First-principles data

Crystal	Symmetry	Case	lab value	Functional	Remark	Result
monoclinic Li2MoO6Te	P21/c	using the r²SCAN-relaxed structure	-	LC-ωPBE	-	calculated VBM–CBM gap 9.53 eV
A15 niobium-tin	-	-	NbSn0.3333 (alloy, Pm-3n): formation enthalpy = -21.59 kJ/mol (298 K, Knudsen effusion mass spectrometry at high temperature)	r2SCAN, corrected for spin-orbit coupling	-	E_f -0.23 eV atom⁻¹
tetragonal CuFeSe2 (copper iron selenide)	P-42m	-	-	rVV10	in its own antiferromagnetic order	net spin moment 0.00 μB/atom
orthorhombic SiSe2	Ibam	-	-	SCAN	-	calculated minimum direct energy gap 2.39 eV
green phase Er211	-	-	-	PBE0	-	electronic part of the relative permittivity (εel) 4.16
monoclinic InNbO4 (indium niobate)	P2/c	-	a = 4.843, b = 5.771, c = 5.149 Å (powder X-ray diffraction at ambient conditions, on the paper's own axes)	PBE+D3	-	lattice constant a 4.870 Å; cell length b 5.832 Å; unit-cell parameter c 5.171 Å; lattice parameter β 91.00 degrees
monoclinic FePb4S14Sb6	P21/c	-	-	DFT (PBEsol)	of the electrons alone, at long wavelengths	refractive index (RI) 4.52; birefringence magnitude 0.917
α-AgGaO2	R-3m	-	bulk modulus = 172 GPa (delafossite, powder, high-pressure X-ray diffraction)	BLYP	-	bulk modulus B0 123 GPa
rocksalt europium sulfide	Fm-3m	-	volume = 26.58 Å³/atom (diffraction)	DFT (PBEsol)	-	average volume per atom 23.5 Å^3/atom
NbNi3	Pmmn	-	a = 4.26, b = 5.116, c = 4.565 Å (diffraction, on the paper's own axes)	r2SCAN meta-GGA	-	lattice constant a 4.216 Å; cell length b 5.062 Å; unit-cell parameter c 4.512 Å
MnB4	P21/c	-	-	rev-vdW-DF2	-	E_f -0.31 eV atom⁻¹
yttrium orthoaluminate perovskite	-	-	electronic permittivity = 3.677 (orthorhombic distorted perovskite (Pbnm), single crystal, along a, 300 K, spectroscopic ellipsometry)	BLYP	-	electronic part of the relative permittivity (εel) 4.02
monoclinic Ca4GdO(BO3)3 (GdCOB)	Cm	-	-	vdW-DF-cx	-	net spin moment 0.39 μB/atom
double perovskite barium magnesium tungstate	-	-	a = 8.112 Å (single crystal, 300 K, single-crystal X-ray diffraction)	DFT (PBE)	-	lattice constant a 8.174 Å
hexagonal BPt2	P63/mmc	-	-	r2SCAN+rVV10	-	E_f -0.18 eV atom⁻¹
1T-TiSe2	P-3m1	-	-	DFT-LDA	the same as without the splitting, since it is a metal in LDA	highest Γ-point phonon frequency including LO-TO splitting 316 cm-1